First-principles data

Q: What does PET-OMat-S (machine-learned potential) give for stannite-type CZTS (+2.25% [100] uniaxial strain)?
A: The V/N is 20.4 Å³ per atom.
As measured, unstrained Cu2ZnSnS4 (I-4) has a volume of 20.02 Å³/atom (293 K, diffraction).

Task: estimate the SG4 result for zinc blende aluminum arsenide (-1.5% isotropic strain within the (001) plane).
Answer: V/N 22.4 Å³ per atom
Measurements on unstrained AlAs (F-43m) find a volume of 22.67 Å³/atom (diffraction).

Task: estimate the LDA result for L12-ordered CuAu3 (-2% isotropic strain within the (110) plane).
Answer: V/N 15.2 Å³ per atom
Experiment gives unstrained CuAu3 (Pm-3m) a volume of 17.07 Å³/atom (diffraction).

Q: What does PBEsol give for monoclinic Ga2Ni2LaMg (#12)?
A: The V/N is 17.6 Å³ per atom.

Q: What does PBEsol give for tetragonal CuAgTa2 (#99)?
A: The V/N is 16.1 Å³ per atom.

Q: What does LDA give for trigonal Pb6S3Se2Te (#156)?
A: The V/N is 32.8 Å³ per atom.

Task: estimate the HSE06 result for rhombohedral Zn2RhBa (#166).
Answer: V/N 23.9 Å³ per atom

Q: What does SOGGA11 give for trigonal Nb3HfSi2C6 (#156)?
A: The V/N is 13.2 Å³ per atom.

Task: estimate the LDA result for rock salt scandium nitride (#225).
Answer: V/N 10.9 Å³ per atom
As measured, ScN (Fm-3m) has a volume of 10.94 Å³/atom (diffraction).

Q: What does PET-OMat-S (machine-learned potential) give for Dy2CuAu (Fm-3m)?
A: The V/N is 22.1 Å³ per atom.

Q: What does r2SCAN give for monoclinic Hg2Pb4S3Se3 (#12)?
A: The V/N is 26.1 Å³ per atom.

Q: What does HSE06 give for triclinic TlRb3CsBr5 (#1)?
A: The V/N is 43.1 Å³ per atom.

Task: estimate the HSE06 result for chalcopyrite CuGaSe2 (I-42d) (+2.25% biaxial strain in the (110) plane).
Answer: V/N 22.8 Å³ per atom
Experiment gives unstrained CuGaSe2 (I-42d) a volume of 21.76 Å³/atom (293 K, diffraction).

Q: What does optB88-vdW+U give for monoclinic CoC2N2S2 (#12) (at 2 GPa)?
A: The V/N is 15.1 Å³ per atom.
Experiment gives CoC2N2S2 (C2/m) at ambient pressure a volume of 16.72 Å³/atom (300 K, diffraction).

Q: What does PBEsol give for monoclinic PdKCsI2Cl2 (#10)?
A: The V/N is 36.0 Å³ per atom.

Q: What does HSE06 give for tetragonal Au2Ti (#139) (+2.4% [100] uniaxial strain)?
A: The V/N is 16.9 Å³ per atom.
When unstrained Au2Ti (I4/mmm) is measured, the volume is 16.74 Å³/atom (diffraction).